DFT results

Crystal, Space group, Case, experiment, Theory, Remark, Result
MgHfIr2, Fm-3m, -, -, SOGGA, -, lowest optical phonon frequency at Γ (imaginary shown as negative) 159.6 cm⁻¹
Sr₂AlNbO₆, "Fm3̄m, No. 225", "uniaxial ε_[111] = +4.5%, ε⊥ = 0", -, PET-MAD-S 1.6+D3(BJ) (machine-learned potential), -, strain energy per atom 23.45 meV/atom; tension-positive uniaxial stress 13.73 GPa
ordered Hg₀.₅Cd₀.₅C₂N₂S₂, "I4̄, No. 82", -, band gap 3.27 eV, HSE06, -, calculated band gap 3.60 eV
CaAlIn, "I4/mmm, No. 139", -, -, PET-OMat-S (machine-learned potential), -, V/N 25.8 Å³/atom
SiSTe, "R3̄m, No. 166", "(0001) biaxial strain, ε = +0.75%", -, r2SCAN+D3(BJ), -, εzz (z normal to the (0001) plane) -0.228 %
GaAlBN₃, "Imm2, No. 44", -, -, PBEsol, without LO-TO splitting, highest phonon wavenumber at q = 0 (without LO–TO splitting) 955 cm⁻¹
Ca₃Li₂Al, "P4/mmm, No. 123", -, -, PET-MAD-S 1.6 (machine-learned potential), -, bulk modulus B0 22 GPa
CdHg₂S₂Se, "Cmc2₁, No. 36", -, -, r2SCAN, -, lowest optical phonon frequency at Γ (imaginary shown as negative) 23.04 cm⁻¹
Cs₂LiInI₄, "P2/m, No. 10", -, -, PET-OMat-S+D3(BJ) (machine-learned potential), -, V/N 44.0 Å³/atom
TaTiSi₂As₂, "P4mm, No. 99", in the TaVSi₂As₂ lattice, -, r2SCAN+SOC, -, calculated band gap 0.00 eV
Mg₂La₂Pd, "I4/mmm, No. 139", -, -, HSE06, -, V/N 27.7 Å³/atom
Cu₂TlBSe₄, "I4̄, No. 82", -, -, r2SCAN+SOC, -, V/N 21.0 Å³/atom
KFePb₂O₆, "R3, No. 146", -, -, r2SCAN, not the ground state, ΔEf -1.22 eV per atom
VSb4, C2/c, -, -, PBEsol+SOC, -, calculated band gap 0.00 eV
ordered ZnS₀.₅Te₀.₅, "P4̄m2, No. 115", "uniaxial ε_[001] = +1.6%, ε⊥ = 0", -, LDA, -, "calculated direct gap Eg,dir 0.826 eV"
WOCl₄, "I4, No. 79", -, -, vdW-DF-cx, -, lowest optical phonon frequency at Γ (imaginary shown as negative) 107.1 cm⁻¹
ZnMn₄S₂Te₃, "R3m, No. 160", -, -, r2SCAN, -, crystallographic density Dx 4.448 g/cc; average nearest-neighbor distance 2.533 Å; lattice parameter a 4.249 Å; lattice parameter c 52.43 Å; mean distance between the manganese site and the 4 closest atoms 2.631 Å
SrP, "C2/m, No. 12", -, -, vdW-DF2, -, DOS within ~0.2 eV of EF 0.092 states/eV per atom
SnSi₆C₇, "I4̄m2, No. 119", -, -, PBEsol, -, V/N 11.0 Å³/atom
CdSnSe₂, "P4/mmm, No. 123", in the CdHgSe₂ lattice, -, BEEF-vdW, without LO-TO splitting, highest phonon wavenumber at q = 0 (without LO–TO splitting) 132 cm⁻¹
SnGeSiN₄, "Imma, No. 74", -, -, r2SCAN, -, lowest optical phonon frequency at Γ (imaginary shown as negative) 102.3 cm⁻¹; average κL at 300 K 23.64 W m-1 K-1; direction-averaged lattice contribution to the thermal conductivity at 300 K with every element isotopically pure 24.64 W m-1 K-1
SrNi₂Al₃, "P6/mmm, No. 191", -, -, PBEsol, -, lowest optical phonon frequency at Γ (imaginary shown as negative) 106.2 cm⁻¹
Ag₆AsPS₈, "Pm, No. 6", under uniaxial strain of -1.6% in the [100] direction, -, r2SCAN, -, lowest optical phonon frequency at Γ (imaginary shown as negative) 23.03 cm⁻¹
ilmenite TiFeO3, R-3, -, "a = 5.093, c = 14.055 Å (ilmenite), density 4.79 g/cm³ (ilmenite)", r2SCAN, -, lattice parameter a 5.083 Å; lattice parameter c 13.76 Å; crystallographic density Dx 4.909 g/cc; average nearest-neighbor distance 1.932 Å